Computed values

Sc2Ca2O5 [P4/mmm] by SevenNet-0 (machine-learned potential) => atomic volume 13.9 A^3/atom
C6H12AgN2O8 [P-1], +2.4% biaxial strain in the (001) plane by rVV10 => atomic volume 9.4 A^3/atom
wurtzite-derived zinc silicon nitride, +5.4% shear deformation between [100] and [010] by HSE => average nearest-neighbour interatomic distance 1.812 Å, minimum distance from N to its nearest neighbors 1.728 Å, maximum distance from N to its first-shell neighbors 1.762 Å
AlPdMg2 [P4/mmm] by r²SCAN => c13 76.49 GPa, c33 109.9 GPa, c44 69.56 GPa, VRH Poisson's ratio 0.315
Tl4CuIr3La2 [P-4m2] by LDA => electronic density of states near the Fermi level (within about 0.2 eV) 0.445 states/eV per atom
hafnium digermanide [P6/mmm] by r²SCAN => formation energy from the elements 0.10 eV atom⁻¹
UPt2In [I4/mmm], +3% biaxial strain in the (001) plane by r²SCAN (remark: doubtful: the run may have ended in a false, metastable or unconverged electronic or spin state) => electronic density of states near the Fermi level (within about 0.4 eV) 1.163 states/eV per atom, maximum atom-resolved spin moment 2.188 μ_B, strain energy per atom 36.80 meV per atom, mean in-plane normal stress in the tension-positive convention 3.799 GPa
Ta3NaRb2O9 [P-3m1] by MACE-MPA-0 (machine-learned potential) => atomic volume 13.2 A^3/atom
VLiSe2 [R3m] by GGA-PBEsol => atomic volume 16.4 A^3/atom
Y4CuAg3Te8 [P-4], in the Ag3CuIn4Te8 lattice by WC => harmonic average of the effective mass of holes over crystal directions 1.590 m₀
Ru3VTa2 [P63/mmc] by r²SCAN => density ρ 13.04 g cm⁻³, average nearest-neighbour interatomic distance 2.582 Å, unit-cell parameter a 5.213 Å, c lattice constant 7.748 Å, mean Ru-site bond distance (CN = 12) 2.749 Å
Mo2VSi3C6 [P3m1], +2% uniaxial strain parallel to [1-100] by LDA => electronic density of states near the Fermi level (within about 0.4 eV) 0.327 states/eV per atom
Mo3Se4 [R-3m], on the lattice of Bi3Se4 by HSE => theoretical energy gap 0.00 eV; vs measured: unstrained Mo3Se4 (Chevrel phase, R-3): band gap 0 eV (a metal, no gap)
W2Si3C5 [Imm2] by HSE (remark: doubtful: it includes the strain energy of another functional's geometry) => formation energy from the elements 0.40 eV atom⁻¹
oxygen [P42/mnm], at 2 gigapascals by r2SCAN+D4 => strong-absorption edge at α = 10 × 10⁴ cm⁻¹ 6.646 eV, reflectance at 589 nm 3.199 %, refractive index n (λ = 589 nm) 1.436, imaginary part of the refractive index at 589 nm 0.000, refractive index n (λ = 193 nm) 1.876, imaginary part of the refractive index at 193 nm 0.077; vs measured: O2 (solid) at ambient pressure: refractive index 1.25 (4 K)
CoFe2 [P-3m1], under biaxial strain of -1.2% in the (0001) plane by WC => orbital contribution to the magnetic moment of the most magnetic element 0.064 μ_B
zinc germanate [R-3], -2% uniaxial strain parallel to [0001] by r²SCAN => atomic volume 13.2 A^3/atom; vs measured: unstrained Zn2GeO4 (R-3): volume 13.41 Å³/atom (diffraction)
PbAu4 [I4/m] by r²SCAN => atomic volume 20.1 A^3/atom
V2SnS5Te [P3m1], under biaxial strain of +1% in the (0001) plane by LDA => electronic density of states near the Fermi level (within about 0.2 eV) 0.644 states/eV per atom, spin polarisation in the vicinity of the Fermi level -33.36 %, maximum atom-resolved spin moment 0.507 μ_B
CoPd6Al [P4/mmm] by GGA-PBEsol (remark: not the ground state; doubtful) => formation energy from the elements -0.28 eV atom⁻¹
TaHfScO6 [P-31c], under biaxial strain of -1.5% in the (0001) plane by HSE => strain component in the direction normal to (0001) 1.710 %
gadolinium fluoride [P63/m] by HSE06+BSE (remark: doubtful) => ground-state direct-exciton binding energy 2.384 eV, first bright exciton energy EX 7.882 eV, n(589 nm) with excitonic effects 1.520; vs measured: GdF3 (Pnma): refractive index 1.565 (at 589 nm, least principal value)
CuCr2S4 [I41/amd], +2% biaxial strain in the (001) plane, other dimensions held by GGA-PBEsol => average nearest-neighbour interatomic distance 2.292 Å, minimum distance from S to its nearest neighbors 2.262 Å, maximum distance from S to its first-shell neighbors 2.380 Å
Sn8La2SrBa5 [I4/mmm] by LDA => electronic density of states near the Fermi level (within about 0.4 eV) 0.727 states/eV per atom